HSE03 run on SnSi2 (I-4m2) finished: computed direct band gap = 0.678 eV
r2SCAN+rVV10 run on Cs2SeCl6 (cesium hexachloroselenate) (No. 225) finished: computed direct band gap = 2.921 eV
HSE06 hybrid DFT run on CaMg2Sb2 (P-3m1) finished: computed direct band gap = 2.022 eV
GW (G₀W₀@PBE) run on GaSc2N3 (No. 164) finished: computed direct band gap = 3.024 eV
HSE06 hybrid DFT run on wurtzite magnesium telluride finished: computed direct band gap = 3.277 eV [measured: band gap = 3.49 eV (β, wurtzite, direct)]
DFT (PBEsol) run on rock-salt barium sulfide, at 1 GPa finished: computed direct band gap = 2.076 eV [measured: BaS (NaCl structure, Fm-3m) at ambient pressure: smallest direct gap = 3.94 eV (2 K, at X)]
DFT (PBEsol) run on SrNaSb (No. 189) finished: computed direct band gap = 0.939 eV
DFT (PBEsol) run on Mg3Sb2 (P-3m1) (remark: doubtful: the gap is so narrow that the bands may be crossed or inverted) finished: computed direct band gap = 1.089 eV
HSE06@PBE run on HgF2 (mercuric fluoride) (No. 225), in the unit cell of CdF2 finished: computed direct band gap = 2.951 eV
HSE06@PBE run on orthorhombic CaCl2 (Pnnm) finished: computed direct band gap = 7.220 eV [measured: band gap = 10.5 eV (single crystal, XPS and quantum yield)]
DFT (PBEsol) run on KTaO3 (potassium tantalate) (No. 221), at 2 GPa finished: computed direct band gap = 2.720 eV [measured: KTaO3 (Pm-3m) at ambient pressure: smallest direct gap = 4.35 eV (single crystal, spectroscopic ellipsometry)]
DFT (PBEsol) run on ZnSiN2 (zinc silicon nitride) (No. 160), under biaxial strain of +4.5% in the (11-20) plane finished: computed direct band gap = 0.227 eV
AM05 run on half-Heusler NiScSb, under biaxial strain of +1% in the (111) plane finished: computed direct band gap = 1.299 eV
DFT (PBEsol) run on ZnCdS2 (No. 115) finished: computed direct band gap = 1.375 eV
HSE06@PBE run on ZrO2 (zirconia) (No. 137), uniaxial strain ε = +2% along [110] finished: computed direct band gap = 6.020 eV [measured: ZrO2 (tetragonal, P42/nmc): smallest direct gap = 5.87 eV (film, nanostructure, 5 nm layers in Al2O3 nanolaminate, Al2O3 absorption subtracted, optical transmission and reflection)]
PBE0 run on RbN3 (rubidium azide) (No. 123) finished: computed direct band gap = 5.758 eV
HSE03 run on beta-cristobalite silica (No. 122) finished: computed direct band gap = 7.360 eV [measured: SiO2 (P42/mnm): optical gap = 8.75 eV (single crystal, 290 K, optical absorption threshold)]
GW (G₀W₀@PBE) run on rhombohedral BaTiO3 (R3m), -3% uniaxial strain along [0001] finished: computed direct band gap = 3.599 eV [measured: unstrained BaTiO3 (tetragonal, P4mm): smallest direct gap = 3.13 eV (single crystal, 298 K, from k^2 extrapolation, optical absorption edge)]
r2SCANh run on wurtzite GaN (P63mc) finished: computed direct band gap = 3.074 eV [measured: band gap = 3.5 eV (hexagonal, 0 K)]
HSE06@PBE run on B3 beryllium sulfide finished: computed direct band gap = 6.825 eV
r2SCAN+D4 run on rhombohedral Al4C3 (R-3m), -0.5% biaxial strain in the (0001) plane finished: computed direct band gap = 2.388 eV
DFT (PBEsol) run on zinc-blende gallium arsenide (No. 216), under biaxial strain of -1% in the (001) plane finished: computed direct band gap = 0.456 eV [measured: unstrained GaAs (cubic, F-43m): band gap = 1.42 eV (direct)]
HSE06@PBE run on AlIn2N3 (No. 44) finished: computed direct band gap = 1.560 eV
HSE06@PBE run on zinc-blende ZnS, uniaxial strain ε = -1.5% along [001] finished: computed direct band gap = 3.369 eV [measured: unstrained ZnS (sphalerite, F-43m): band gap = 3.6 eV (at Γ)]